MACE-MPA-0 (machine-learned potential) gives Fe$_{2}$Co$_{2}$Pd (space group R3m) an elastic stiffness constant C$_{44}$ of 44.47 GPa, a ν$_{VRH}$ of 0.350, a polycrystalline longitudinal sound velocity of 5.268 km/s, a polycrystalline transverse sound velocity of 2.533 km/s and a Debye temperature from elastic constants of 364.5 K.
PET-OMat-S (machine-learned potential) gives InGa$_{5}$P$_{6}$ (space group P3m1) an elastic stiffness constant C$_{44}$ of 37.11 GPa, a ν$_{VRH}$ of 0.248, a Vickers hardness (empirical model) of 6.611 GPa, a polycrystalline longitudinal sound velocity of 5.631 km/s, a polycrystalline transverse sound velocity of 3.258 km/s and a Debye temperature from elastic constants of 385.5 K.
DFT-PBEsol predicts that fluorite-type AuGa$_{2}$ has an elastic stiffness constant C$_{44}$ of 26.37 GPa, a ν$_{VRH}$ of 0.399, a polycrystalline longitudinal sound velocity of 3.360 km/s, a polycrystalline transverse sound velocity of 1.380 km/s and a Debye temperature from elastic constants of 175.0 K. In the lab, it shows a Debye temperature of 196 K (fluorite).
PET-OMat-S (machine-learned potential) gives Ru2Ni2Cu3Al7 (space group P4mm) an elastic stiffness constant C$_{44}$ of 92.56 GPa.
rigid-ion Morse (force field) predicts that BaSrZr2O6 (space group I-42m) has an elastic stiffness constant C$_{44}$ of 77.80 GPa, a ν$_{VRH}$ of 0.244, a polycrystalline longitudinal sound velocity of 7.081 km/s, a polycrystalline transverse sound velocity of 4.121 km/s and a Debye temperature from elastic constants of 558.0 K.
PET-MAD-S 1.6 (machine-learned potential) predicts that Cd$_{3}$F$_{2}$Br$_{4}$ (space group I4/mmm) has an elastic stiffness constant C$_{44}$ of 1.69 GPa.
PET-OMat-S (machine-learned potential) predicts that MnSnTi$_{2}$O$_{6}$ (space group R3) has an elastic stiffness constant C$_{44}$ of 17.85 GPa, a ν$_{VRH}$ of 0.378, a polycrystalline longitudinal sound velocity of 5.570 km/s, a polycrystalline transverse sound velocity of 2.471 km/s and a Debye temperature from elastic constants of 363.3 K.
PET-OMat-S (machine-learned potential) gives PbFe$_{2}$SnO$_{6}$ (space group P4/mmm) an elastic stiffness constant C$_{44}$ of 73.91 GPa.
PET-OMat-S (machine-learned potential) predicts that Co$_{2}$NCl (space group P3m1) has an elastic stiffness constant C$_{44}$ of 31.47 GPa, a ν$_{VRH}$ of 0.346, a polycrystalline longitudinal sound velocity of 4.799 km/s, a polycrystalline transverse sound velocity of 2.329 km/s and a Debye temperature from elastic constants of 332.4 K.
SevenNet-l3i5+D3(BJ) (machine-learned potential) gives InGa$_{2}$As$_{3}$ (space group P6$_{3}$mc) an elastic stiffness constant C$_{44}$ of 21.24 GPa, a ν$_{VRH}$ of 0.307, a Vickers hardness (empirical model) of 3.752 GPa, a polycrystalline longitudinal sound velocity of 4.088 km/s, a polycrystalline transverse sound velocity of 2.156 km/s and a Debye temperature from elastic constants of 246.1 K.
PET-OMat-S (machine-learned potential) gives LiCu$_{6}$Cd (space group P4/mmm) an elastic stiffness constant C$_{44}$ of 54.97 GPa.
PET-OMAD-S (machine-learned potential) predicts that Cd$_{2}$Zn$_{2}$S$_{3}$Se (space group P3m1) has an elastic stiffness constant C$_{44}$ of 19.21 GPa.
DFT (r2SCAN) predicts that zinc-blende SnC (space group F-43m) has an elastic stiffness constant C$_{44}$ of 124.1 GPa, a ν$_{VRH}$ of 0.223, a Vickers hardness (empirical model) of 13.98 GPa, a polycrystalline longitudinal sound velocity of 6.212 km/s, a polycrystalline transverse sound velocity of 3.707 km/s and a Debye temperature from elastic constants of 483.7 K.
EAM (force field) gives CoNi$_{2}$Cu (space group R3m) an elastic stiffness constant C$_{44}$ of 63.97 GPa, a ν$_{VRH}$ of 0.300, a polycrystalline longitudinal sound velocity of 5.415 km/s, a polycrystalline transverse sound velocity of 2.892 km/s and a Debye temperature from elastic constants of 430.3 K.
EAM (force field) gives Fe3Co2 (space group I4/mmm) an elastic stiffness constant C$_{44}$ of 127.0 GPa.
MACE-MPA-0 (machine-learned potential) gives 4H-germanium (relaxed from P63/mmc) an elastic stiffness constant C$_{44}$ of 39.83 GPa, a ν$_{VRH}$ of 0.253, a Vickers hardness (empirical model) of 6.801 GPa, a polycrystalline longitudinal sound velocity of 5.151 km/s, a polycrystalline transverse sound velocity of 2.963 km/s and a Debye temperature from elastic constants of 342.0 K. Experimentally, Ge (3-layer polytype, Fd-3m) has a Debye temperature of 360 K (calorimetric, fitted where Cm = half of 3R). Experimentally, Ge (Fd-3m) has a Poisson's ratio of 0.28, a longitudinal speed of sound of 5.41 km/s and a transverse speed of sound of 3.26 km/s. Experimentally, Ge (diamond, Fd-3m) has a Knoop hardness of 780 kgf/mm² (300 K).
GFN1-xTB (tight binding) predicts that InGa2P3 (space group P3m1) has an elastic stiffness constant C$_{44}$ of 31.12 GPa, a ν$_{VRH}$ of 0.289, a Vickers hardness (empirical model) of 5.263 GPa, a polycrystalline longitudinal sound velocity of 5.357 km/s, a polycrystalline transverse sound velocity of 2.917 km/s and a Debye temperature from elastic constants of 338.4 K.
PET-OMat-S (machine-learned potential) gives NbP (niobium phosphide) (space group I4$_{1}$md) an elastic stiffness constant C$_{44}$ of 109.9 GPa, a ν$_{VRH}$ of 0.251, a polycrystalline longitudinal sound velocity of 7.136 km/s, a polycrystalline transverse sound velocity of 4.112 km/s and a Debye temperature from elastic constants of 537.6 K. In the lab, NbP (I41md) shows a C44 of 109 GPa (tetragonal non-centrosymmetric, single crystal, 77 K, ultrasound pulse-echo).
PET-OMat-S (machine-learned potential) predicts that Mn$_{2}$Fe$_{2}$PtNi$_{5}$ (space group P4mm) has an elastic stiffness constant C$_{44}$ of 101.0 GPa.
PBE+D3(BJ) predicts that AlBNSb (space group P-6m2) (remark: doubtful) has an elastic stiffness constant C$_{44}$ of 15.95 GPa and a ν$_{VRH}$ of 0.262.
PET-MAD-S 1.6 (machine-learned potential) predicts that WC-type niobium nitride (space group P$\bar{6}$m2) (keeping the WN lattice) has an elastic stiffness constant C$_{44}$ of 250.0 GPa, a ν$_{VRH}$ of 0.200, a polycrystalline longitudinal sound velocity of 8.469 km/s, a polycrystalline transverse sound velocity of 5.186 km/s and a Debye temperature from elastic constants of 787.7 K. Measurements on unstrained NbN (hexagonal epsilon-NbN, P63/mmc) find a Poisson's ratio of 0.272 (ceramic, 300 K, ultrasonic interferometry), a longitudinal speed of sound of 8.77 km/s (ceramic, 300 K, ultrasonic interferometry) and a transverse speed of sound of 4.91 km/s (ceramic, 300 K, ultrasonic interferometry). Measurements on unstrained NbN (phase not stated) find a Debye temperature of 309 K.
PET-MAD-S 1.6 (machine-learned potential) predicts that ω-zirconium has an elastic stiffness constant C$_{44}$ of 32.08 GPa, a ν$_{VRH}$ of 0.272, a polycrystalline longitudinal sound velocity of 4.814 km/s, a polycrystalline transverse sound velocity of 2.693 km/s and a Debye temperature from elastic constants of 312.8 K. In the lab, it shows a Poisson's ratio of 0.311 (ultrasonic velocities), a longitudinal speed of sound of 4.996 km/s (polycrystal, ultrasonic interferometry at about 7-11 GPa), a transverse speed of sound of 2.616 km/s (polycrystal, ultrasonic interferometry at about 7-11 GPa) and a Debye temperature of 306.1 K (polycrystal, from elastic constants, from ultrasonic speeds at about 7-11 GPa).
SevenNet-0 (machine-learned potential) predicts that GaB$_{3}$As$_{2}$Sb$_{2}$ (space group P3m1) has an elastic stiffness constant C$_{44}$ of 24.56 GPa.
PET-OMat-S+D3(BJ) (machine-learned potential) predicts that HfTiS$_{4}$ (space group P$\bar{3}$m1) has an elastic stiffness constant C$_{44}$ of 15.87 GPa and a ν$_{VRH}$ of 0.218.